Computed values

Al2BaO6Zr [P21/c, #14]; vdW-DF-C09; hole mass (harmonic mean over directions) 1.429 m_e
AlFe3Ti2 [P4/mmm, #123], +3% uniaxial strain along [001], other dimensions held; EAM (force field); energy relative to the unstrained cell 4.260 meV/atom; uniaxial stress, positive in tension 3.075 GPa
Co8In3Mn4Zn [Pm-3m, #221], -0.5% biaxial strain in the (110) plane; r2SCAN; density of states within about 0.4 eV of the Fermi level 0.901 states/eV per atom; spin polarisation near the Fermi level -44.77 %; largest spin moment on one atom 3.567 μB
AlMo5V4 [P4/mmm, #123]; PET-OMAD-S (machine-learned potential); bulk modulus 202 GPa
Ti3PbO [Pm-3m], on the lattice of Ti3SnO; PBEsol+DMFT; theoretical band gap 0.0 eV
TaW2 [P63/mmc]; vdW-DF-C09; density of states within about 0.4 eV of the Fermi level 0.827 states/eV per atom
Cu5Ta [C2/m, #12]; PBEsol; volume 13 Å³ per atom
As2S2Se [R-3m]; r²SCAN+D3(BJ); volume 21 Å³ per atom
corundum-type Mg4O9Ta2 [P-3c1, #165]; HSE06; lattice constant a 5.153 Å; lattice constant c 14.03 Å; density 6.208 g/cm³; mean distance to the nearest neighbour 1.964 Å; shortest distance from Ta to its first shell of neighbours 1.899 Å; longest distance from Ta to its first shell of neighbours 2.112 Å [measured: a = 5.165, c = 14.046 Å (diffraction)]
CoFe13Ir2 [P4/mmm, #123]; PBEsol; energy of formation 0.0 eV per atom
C2PbSi [Pmm2, #25], at 0.5 GPa; r²SCAN+rVV10; volume 16 Å³ per atom
arsenopyrite-type iridium pernitride; HSE06; volume 9 Å³ per atom
C10H6Br2AuI4N2 [P-1, #2]; rev-vdW-DF2 (remark: doubtful: it includes the strain energy of another functional's geometry); energy of formation 0.0 eV per atom
SbSrZr [I4/mmm, #139]; SevenNet-l3i5 (machine-learned potential); shear modulus (Hill average) 21.32 GPa; Young's modulus (Hill average) 54.61 GPa; elastic constant C11 72.13 GPa; elastic constant C12 41.21 GPa; elastic constant C13 26.42 GPa; elastic constant C33 52.07 GPa
dry ice (carbon dioxide), at 4 GPa; HSE06+D3; theoretical band gap 9.0 eV
MoN2Ta3 [P3m1, #156], +3% biaxial strain in the (0001) plane; r2SCAN; density of states within about 0.2 eV of the Fermi level 0.495 states/eV per atom; energy relative to the unstrained cell 19.95 meV/atom; mean in-plane stress, positive in tension 8.447 GPa
Cu2GaInPt4 [I4/mmm, #139]; OFR2; density of states within about 0.2 eV of the Fermi level 0.231 states/eV per atom
SSe2Te3Zn6 [Pmm2, #25]; LDA; theoretical band gap 0.7 eV
CaPbSn4 [Immm, #71]; vdW-DF2; theoretical band gap 0.0 eV
AlGaIn5Sb7 [R3m, #160]; r2SCAN; energy of formation 0.0 eV per atom
C3Mo2Ta4 [P3m1, #156], on the lattice of Ta4Cr2C3; HSE06; theoretical band gap 0.0 eV
MoPt3Se8 [C2/m, #12]; HSE06 (remark: doubtful: it includes the strain energy of another functional's geometry); energy of formation -0.4 eV per atom
B2 RuTi; r2SCAN; lattice constant a 3.070 Å; density 8.551 g/cm³; mean distance to the nearest neighbour 2.658 Å; shortest distance from Ru to its first shell of neighbours 2.658 Å; longest distance from Ru to its first shell of neighbours 2.658 Å [measured: a = 3.067 Å (B2)]
BeCd5S6 [P3m1, #156]; MS0 (remark: doubtful: it includes the strain energy of another functional's geometry); energy of formation -0.7 eV per atom
GaTaO4 [P1]; PBEsol; volume 11 Å³ per atom
C4H8N3O4As [P1, #1]; HSE06+D3(BJ) (remark: doubtful); mean electron mass 4.48 electron masses
Cu2SiTe4 [I-42m, #121]; r2SCAN; density 5.704 g/cm³; mean distance to the nearest neighbour 2.535 Å; lattice constant a 5.925 Å; lattice constant c 11.04 Å; mean distance from the Te site to its 3 nearest neighbours 2.537 Å
O6PVZn [Cm, #8]; PBEsol; mean electron mass 2.16 electron masses
PtP [R-3m], -1.5% biaxial strain in the (0001) plane; PBEsol; density of states within about 0.2 eV of the Fermi level 0.587 states/eV per atom; mean Fermi velocity 5.555 10⁵ m/s; energy relative to the unstrained cell 4.921 meV/atom; mean in-plane stress, positive in tension -2.984 GPa
CsSmO2 [R-3m]; MACE-MPA-0 (machine-learned potential); bulk modulus 68 GPa
NbMoCu3Al3 [Pmm2], -1.2% uniaxial strain along [001]; HSE06; theoretical band gap 0.0 eV
double perovskite NiO6ReSr2; r2SCAN; density 7.031 g/cm³; mean distance to the nearest neighbour 2.072 Å; lattice constant a 5.514 Å; lattice constant c 8.019 Å; mean distance from the Ni site to its 6 nearest neighbours 2.035 Å [measured: a = 5.545, c = 7.918 Å (neutron diffraction)]